Computed values

Compound	Symmetry	System	observed	Functional	Remark	Volume [Å³/atom]
Mg2GdCu	I4/mmm	-	-	DFT-r2SCAN	-	21
Pt5Zn	P4/mmm	-	-	DFT (LDA)	-	14
Zn7S5SeTe	#160	+1% [0001] uniaxial strain	-	DFT-r2SCAN	-	21
Pb3SnIn2Fe6	#44	at 6 GPa	-	SevenNet-0 (machine-learned potential)	not the ground state	18
SrZn2InGe	I4mm	-	-	DFT-PBEsol	-	21
Bi5InBa2	#107	-3.6% [110] uniaxial strain	-	PET-OMat-S (machine-learned potential)	-	35
CsCl-type AuTi	-	at 2.5 GPa	AuTi (Pm-3m) at ambient pressure: volume 17.23 Å³/atom (diffraction)	EAM (force field)	-	18
UNCl	P4/nmm	-	volume 17.97 Å³/atom (diffraction)	DFT-PBEsol	-	17
Cu2CdO3	#65	-	-	MACE-MPA-0 (machine-learned potential)	-	12
AlGeS3	#162	-	-	HSE06+D3(BJ)	-	19
Ga2ZnIr2Co2Fe	#99	-	-	MACE-MPA-0 (machine-learned potential)	-	13
BaMgAg2V2O8	P-3	-0.8% uniaxial strain along [0001]	-	DFT-r2SCAN	-	13
Cu2LuO4	#88	-2% [001] uniaxial strain	-	DFT-r2SCAN	-	10
TiFeNiZn	F-43m	-	-	DFT-PBEsol	-	12
Co2Ag5S4Br	#44	-	-	DFT-PBEsol	-	18
PbCaTe2	#123	-	-	WC	-	33
Co3Ru3Al5Ge	Cmm2	-	-	DFT-PBEsol	-	12
ordered Mg0.5Zn0.5Pd	#123	P4/mmm-ordered, unlike-pair fraction 67%	-	DFT-r2SCAN	-	15
AlSiO3	P-31m	+1.5% biaxial strain in the (0001) plane	-	vdW-DF2	-	12
SnAu2Sb	#123	+0.8% [110] uniaxial strain	-	MS-PBEl	-	23
CoMgC4N4Se4	#82	-	-	MACE-MPA-0 (machine-learned potential)	-	24
rock-salt yttrium nitride	-	-	volume 14.50 Å³/atom (diffraction)	DFT-PBEsol	-	14
cubic perovskite TlNiF3	Pm-3m	+2% biaxial strain in the (110) plane	-	DFT-HSE06	-	14
γ-Ta2Ba4O9	#176	-1.2% [1-100] uniaxial strain	unstrained Ta2Ba4O9 (P63/m): volume 17.83 Å³/atom (diffraction)	SevenNet-l3i5 (machine-learned potential)	-	18
In2Pd3	#70	-	-	DFT-r2SCAN	-	18
TiGa7	Fm-3m	+0.5% biaxial strain in the (001) plane	-	DFT-HSE06	-	17
Ti2Si	#63	-	-	DFT-PBEsol	-	15
Pt2La8Se2TeS3	#12	-	-	DFT-PBEsol	-	27
Pb3Cd2S3Te2	R3m	-	-	PET-MAD-S 1.6 (machine-learned potential)	-	27
InRh6Ir	#123	+1.5% [001] uniaxial strain	-	PET-OMAD-S (machine-learned potential)	-	14
C4H12Br6O4Ta2	#2	biaxially strained by -1.5% in the (001) plane	unstrained C4H12Br6O4Ta2 (P-1): volume 14.38 Å³/atom (100 K, diffraction)	rVV10	-	14
FeOI	P2/c	-	-	r2SCAN+rVV10	-	20